* Sc2In in P6_3/mmc: PET-MAD-S 1.6 (machine-learned potential) average volume per atom 23.1 Å³ per atom
* Ge7C in P3m1: TPSS (remark: doubtful: it includes the strain energy of another functional's geometry) E_form 0.33 eV atom⁻¹
* Li3MoI6 in Fm-3m, at p = 15 GPa: r2SCAN+rVV10 calculated band gap E_g 0.00 eV
* NiAl2 in P-3m1, under uniaxial strain of -1.6% in the [0001] direction: EAM (force field) lowest optical phonon frequency at Γ (imaginary shown as negative) 161.6 1/cm
* Li2AuGa in F-43m: PBEsol density of electronic states g(E) within roughly 0.2 eV on either side of the Fermi level 0.292 states/eV per atom, Fermi-surface average of v_F 10.41 10⁵ m/s, modulus of rigidity (Hill average) 31.97 GPa, E_VRH 83.23 GPa, stiffness matrix element C11 86.20 GPa, stiffness matrix element C12 61.84 GPa
* ordered GeS0.125Se0.875 in Cm, +0.8% (001) biaxial strain: LDA (remark: doubtful) m_e* 0.22 m₀
* Ti3GeO8 in P3m1, +2% (11-20) biaxial strain: PBEsol (remark: doubtful) harmonic average of the effective mass of holes over crystal directions 1.375 m₀
* Ti2ZrS3Se3 in P3m1, +4.5% strain along [1-100], no Poisson relaxation: LDA E_strained − E_unstrained 14.52 meV atom⁻¹, axial stress under uniaxial loading (tensile positive) 5.123 GPa
* ReMoO6 in P4/nmm, -4.5% biaxial strain in (001), no Poisson relaxation: PBEsol density of electronic states g(E) within roughly 0.4 eV on either side of the Fermi level 0.165 states/eV per atom
* WAs in P6_3mc: PBE density of electronic states g(E) within roughly 0.2 eV on either side of the Fermi level 0.915 states/eV per atom, Fermi-surface average of v_F 3.625 10⁵ m/s
* FeCo2 in P-3m1: PET-OMat-S (machine-learned potential) average volume per atom 11.2 Å³ per atom
* Ni5CuBi2 in Amm2: PBE density of electronic states g(E) within roughly 0.2 eV on either side of the Fermi level 1.013 states/eV per atom
* Ti4MoCN4 in R3m: PET-OMat-S (machine-learned potential) stiffness matrix element C44 151.4 GPa, Poisson's ratio (Voigt–Reuss–Hill average) 0.274, polycrystalline longitudinal elastic wave velocity v_l 8.807 km/s, aggregate shear-wave velocity V_S 4.915 km/s, θ_D from the mean sound velocity 760.9 K
* LiBiHf2O6 in C2/m: PBE average volume per atom 15.4 Å³ per atom
* VMnNi6 in Pmm2, +3% [010]/[100] shear strain: PBEsol density of electronic states g(E) within roughly 0.2 eV on either side of the Fermi level 0.857 states/eV per atom, near-E_F spin polarization 6.73 %, maximum site-projected spin moment 2.861 μ_B, E_strained − E_unstrained 2.137 meV atom⁻¹, shear stress τ 2.111 GPa
* ZrVN2 in P-6m2: PBE (remark: without LO-TO splitting) highest phonon wavenumber at q = 0 (without LO–TO splitting) 644 1/cm
* potassium silicofluoride in Fm-3m, -1% (111) biaxial strain: PET-MAD-S 1.6+D3(BJ) (machine-learned potential) E_strained − E_unstrained 0.567 meV atom⁻¹, mean in-plane stress σ_∥ (positive = tensile) -0.609 GPa
* NbSSe in P-3m1, P-3m1 chemical order, 10% hetero-pairs: LDA (remark: doubtful) density of electronic states g(E) within roughly 0.4 eV on either side of the Fermi level 0.690 states/eV per atom
* NbW3S2Se6 in Cm, +1.6% biaxial strain in (001), no Poisson relaxation: PBE (remark: doubtful: the average over energy may be far from the value at the Fermi level itself, and can even change the other way) density of electronic states g(E) within roughly 0.4 eV on either side of the Fermi level 0.270 states/eV per atom
* CsBiF4 in R-3m, +2.25% [0001]/[1-100] shear strain: WC calculated band gap E_g 4.55 eV
* fcc calcium metal: PBE density of electronic states g(E) within roughly 0.2 eV on either side of the Fermi level 1.261 states/eV per atom, Fermi-surface average of v_F 3.678 10⁵ m/s, direction-averaged ω_p 4.237 eV, ⟨ρλ⟩ (orientational average) 12.01 10⁻¹⁶ Ω m²
* ordered Sn0.4Ge0.6S0.4Te0.6 in Cm, under uniaxial strain of -0.8% in the [010] direction: PBE0@PBE calculated band gap E_g 1.28 eV
* Pd in Im-3m: GFN1-xTB (tight binding) average volume per atom 15.8 Å³ per atom [measured: Pd (Fm-3m): volume 14.71 Å³/atom (diffraction)]
* HfSi5N8 in Pm: vdW-DF-C09 calculated smallest valence-to-conduction band gap at the same k-point 2.976 eV
* AgAu2N in P4/mmm, +1% (001) biaxial strain: PBEsol E_strained − E_unstrained 3.056 meV atom⁻¹, mean in-plane stress σ_∥ (positive = tensile) 2.625 GPa
* LaScTiBiO6 in Pm, at p = 2 GPa: PBEsol average volume per atom 13.8 Å³ per atom
* BaMn2Bi2 in I4/mmm, +3.6% biaxial strain in the (100) plane: SevenNet-l3i5 (machine-learned potential) E_strained − E_unstrained 10.66 meV atom⁻¹, mean in-plane stress σ_∥ (positive = tensile) 1.667 GPa
* ordered Mn3Si0.5Sn0.5C in P4/mmm: PBEsol net spin moment 0.56 μB/atom
* rhenium ditelluride in Pa-3: r2SCAN calculated band gap E_g 0.00 eV
* α-germanium monotelluride: PET-OMat-S (machine-learned potential) B_0 29 GPa [measured: bulk modulus 49.9 GPa]
* ordered Ga0.5Al0.5As in P3m1: LDA calculated smallest valence-to-conduction band gap at the same k-point 0.592 eV
* ordered Zr0.5Ti0.5N in R-3m: rSCAN density of electronic states g(E) within roughly 0.2 eV on either side of the Fermi level 0.396 states/eV per atom, Fermi-surface average of v_F 6.742 10⁵ m/s